Simulation summary

Calculations on tetragonal As₂CaNiTi [I4̄m2] with SCAN yield a density of states within about 0.2 eV of the Fermi level of 0.203 states/eV per atom.

With PBEsol, we obtain for trigonal C₄HfMoSi₂ [P3m1] (remark: doubtful: the average over energy may be far from the value at the Fermi level itself, and can even change the other way) a density of states within about 0.2 eV of the Fermi level of 0.375 states/eV per atom.

Calculations on CaAuAs [I41md] with PBEsol+D3(BJ) yield a density of states within about 0.2 eV of the Fermi level of 0.323 states/eV per atom.

With HSE12s, we obtain for Mo2B3 [Imm2] a density of states within about 0.2 eV of the Fermi level of 0.268 states/eV per atom.

With PBEsol, we obtain for tetragonal NiPdZr₄ [I422] a density of states within about 0.2 eV of the Fermi level of 1.111 states/eV per atom, a shear modulus (Hill average) of 22.02 GPa, a Young's modulus (Hill average) of 62.60 GPa, an elastic constant C11 of 178.8 GPa, an elastic constant C12 of 134.0 GPa and an elastic constant C13 of 96.15 GPa.

With WC, we obtain for cubic AgLaPt₄ [F4̄3m] a density of states within about 0.2 eV of the Fermi level of 0.753 states/eV per atom.

Calculations on tetragonal GaLuNY₂ [P4/mmm] with OFR2 yield a density of states within about 0.2 eV of the Fermi level of 0.368 states/eV per atom.

Calculations on trigonal As₂Cu₂EuSr [P3̄m1] with PBEsol+SOC yield a density of states within about 0.2 eV of the Fermi level of 0.947 states/eV per atom, a largest spin moment on one atom of 6.490 μB and a largest orbital moment on one atom, in size of 0.432 μB.

Calculations on tetragonal InMgNi₂ [P4/mmm] with r2SCAN yield a density of states within about 0.2 eV of the Fermi level of 0.591 states/eV per atom, a mean Fermi velocity of 4.933 10⁵ m/s, a Drude plasma energy (mean over directions) of 6.098 eV, a Drude plasma energy (in the basal plane) of 5.875 eV, a Drude plasma energy (along c) of 6.522 eV and a resistivity times mean free path, ρλ (mean over directions) of 8.160 10⁻¹⁶ Ω m².

With BLYP, we obtain for tetragonal InLa₂MgN [P4/mmm] a density of states within about 0.2 eV of the Fermi level of 0.370 states/eV per atom.

With PBEsol, we obtain for A15 Nb₃Si a density of states within about 0.2 eV of the Fermi level of 1.300 states/eV per atom.

With HSE06, we obtain for tetragonal Ba₄PSb [P4/mmm] (fixed Ba₄AsP cell) a density of states within about 0.2 eV of the Fermi level of 0.391 states/eV per atom.

Calculations on cubic LaRu [Pm3̄m] with PBEsol yield a density of states within about 0.2 eV of the Fermi level of 0.760 states/eV per atom, a shear modulus (Hill average) of 21.22 GPa, a Young's modulus (Hill average) of 59.65 GPa, an elastic constant C11 of 153.8 GPa, an elastic constant C12 of 81.38 GPa and an elastic constant C44 of 14.60 GPa.

Calculations on BaCu2Sn2 [C2/m] with HSE06 yield a density of states within about 0.2 eV of the Fermi level of 0.349 states/eV per atom, a shear modulus (Hill average) of 30.04 GPa, a Young's modulus (Hill average) of 72.72 GPa, a Poisson's ratio (Hill average) of 0.210, a longitudinal speed of sound in a polycrystal of 3.483 km/s and a transverse speed of sound in a polycrystal of 2.110 km/s.

With MS-PBEl, we obtain for trigonal C₄MoSi₂W [P3m1] a density of states within about 0.2 eV of the Fermi level of 0.427 states/eV per atom.

Calculations on hexagonal AgCa₂P₂Pd [P6̄m2] with vdW-DF-cx yield a density of states within about 0.2 eV of the Fermi level of 0.363 states/eV per atom.

Calculations on trigonal S₅TeTi₃ [P31m] with rSCAN yield a density of states within about 0.2 eV of the Fermi level of 0.161 states/eV per atom.

Calculations on tetragonal MoPt₄ [I4/m] (+0.5% (001) biaxial strain) with HSE06 yield a density of states within about 0.2 eV of the Fermi level of 0.643 states/eV per atom, an energy relative to the unstrained cell of 0.794 meV/atom and a mean in-plane stress, positive in tension of 1.792 GPa.

Calculations on Ta2MoCO2 [Pm] with vdW-DF3-opt1 yield a density of states within about 0.2 eV of the Fermi level of 0.513 states/eV per atom.

Calculations on tetragonal Ir₅Pt₃ [P4/mmm] (P = 5 GPa) with HSE06 yield a density of states within about 0.2 eV of the Fermi level of 0.948 states/eV per atom.

With LDA, we obtain for Fe3Ge [Pm-3m] a density of states within about 0.2 eV of the Fermi level of 1.080 states/eV per atom, a mean Fermi velocity of 1.896 10⁵ m/s, a spin polarisation near the Fermi level of -44.39 % and a largest spin moment on one atom of 1.924 μB. Experimentally, it has an ordered moment of 2.2 μB (for Fe, by magnetisation measurements).

Calculations on orthorhombic O₂Ti₃VZr₂ [Imm2] (ε_[010] = -1.2%, uniaxial) with HSE12s yield a density of states within about 0.2 eV of the Fermi level of 0.464 states/eV per atom.

With LDA, we obtain for Al4Se3Po2 [C2/m] a density of states within about 0.2 eV of the Fermi level of 0.276 states/eV per atom.

Calculations on rhombohedral AlO₂Pd [R3̄m] with BEEF-vdW yield a density of states within about 0.2 eV of the Fermi level of 0.137 states/eV per atom, a shear modulus (Hill average) of 92.32 GPa, a Young's modulus (Hill average) of 235.9 GPa, an elastic constant C11 of 313.0 GPa, an elastic constant C12 of 95.96 GPa and an elastic constant C13 of 64.03 GPa.